We ran r2SCAN+U on tetragonal Ba3SrNiO5 (barium strontium nickel oxide) in P4/nmm and found that its bulk elastic modulus is 88 GPa.
We ran r2SCAN meta-GGA on Ti3Al in P63/mmc and found that its bulk elastic modulus is 121 GPa. As measured, Ti3Al (P63/mmc) has a bulk modulus of 113 GPa.